{"compound": "orthorhombic indium vanadate", "space_group": "Cmmm, No. 65", "method": "PET-MAD-S 1.6 (machine-learned potential)", "average volume per atom [Å^3/atom]": 11.2, "expt.": "InVO4 (Cmcm): volume 13.53 Å³/atom (diffraction)"}
{"compound": "Ni3Co3Al2", "space_group": "P-6m2", "method": "vdW-DF2", "average volume per atom [Å^3/atom]": 12.3}
{"compound": "CrVO4-type PVO4", "space_group": "Cmcm, No. 63", "system": "-2.25% isotropic strain within the (001) plane", "method": "PET-OMat-S (machine-learned potential)", "average volume per atom [Å^3/atom]": 11.0, "expt.": "unstrained PVO4 (Cmcm): volume 10.65 Å³/atom (diffraction)"}
{"compound": "hexagonal GaB5N6", "space_group": "P-62m, No. 189", "system": "-0.8% isotropic strain within the (11-20) plane", "method": "r2SCAN+D3(BJ)", "average volume per atom [Å^3/atom]": 9.4}